formula  symmetry  case  functional  remark  result  measured
NaBa2Fe2N3  C2/c  -  HSE06  -  calculated smallest direct gap 1.632 eV; largest spin moment on one atom 3.099 μB  -
trigonal Hf4VS9Te  P3m1  in the Hf4ZrS9Te lattice  rev-vdW-DF2  -  density of states within about 0.4 eV of the Fermi level 0.299 states/eV per atom; spin polarisation near the Fermi level 58.52 %; largest spin moment on one atom 1.254 μB  -
orthorhombic HfTiRh6In4  Amm2  -  PET-MAD-S 1.6 (machine-learned potential)  doubtful: it relaxed to a cell whose proportions differ from the given one's by over 8%  volume 16.4 Å³/atom  -
trigonal BaHfAs2O8  P-3m1  in the BaHfP2O8 lattice  AM05  -  calculated band gap 4.54 eV  -
trigonal Pd4CuIn5  P3m1  (0001) plane strained biaxially by +2%  PET-MAD-S 1.6 (machine-learned potential)  -  volume 18.9 Å³/atom  -
hexagonal lead telluride (PbTe)  P6_3/mmc  -2% strain applied along the [0001] axis  HSE06  -  mean transverse strain 0.798 %  -
ScPtSi  I41md  -  LDA+U+SOC  -  density of states within about 0.2 eV of the Fermi level 0.621 states/eV per atom  -
cubic MnCo2Ge  Fm-3m  (111) plane strained biaxially by -1%  PBEsol  -  lattice constant a 5.628 Å; density 9.147 g/cm³; mean distance to the nearest neighbour 2.428 Å; shortest distance from Co to its first shell of neighbours 2.427 Å; longest distance from Co to its first shell of neighbours 2.466 Å; strain normal to the (111) plane 0.656 %  unstrained MnCo2Ge (L2_1 Heusler, Fm-3m): a = 5.743 Å (bulk)
tetragonal Pt4Ni3Sn  I4/mmm  treated as non-magnetic  HSE06  doubtful: it includes the strain energy of another functional's geometry  energy relative to the ferromagnetic start 588.0 meV per Ni atom  -
Zn3Se2Te  P3m1  -  SevenNet-0 (machine-learned potential)  -  elastic constant C44 14.28 GPa; Poisson's ratio (Hill average) 0.350; longitudinal speed of sound in a polycrystal 3.749 km/s; transverse speed of sound in a polycrystal 1.801 km/s; elastic Debye temperature 204.7 K  -
triclinic C32H30O8S2  P-1  2 GPa  rVV10  -  lattice constant a 4.853 Å; lattice constant b 10.15 Å; lattice constant c 12.96 Å; density 1.629 g/cm³; mean distance to the nearest neighbour 1.163 Å; shortest distance from C to its first shell of neighbours 1.085 Å  C32H30O8S2 (P-1): a = 5.055, b = 10.551, c = 13.479 Å (single crystal, 100 K, single-crystal X-ray diffraction, on the paper's own axes)
tetragonal TaPd2Cu  I4/mmm  -  HSE06  -  lowest optical phonon at the zone centre (negative if imaginary) 140.3 cm⁻¹  -
Sn2ZrS6  -  two-dimensional (2D) nanosheet  HSEsol  -  calculated band gap 1.77 eV  -
monoclinic YWAs3  P2_1/m  -1.5% biaxial (001) strain at constant perpendicular cell length  r2SCAN  -  calculated band gap 0.00 eV  -
CrV2NbN4  C2/m  -  OFR2  -  net moment 0.34 μB/atom  -
tetragonal Y2Co4Si3P  P4mm  treated as non-magnetic  HSE06  -  density of states within about 0.2 eV of the Fermi level 0.237 states/eV per atom  -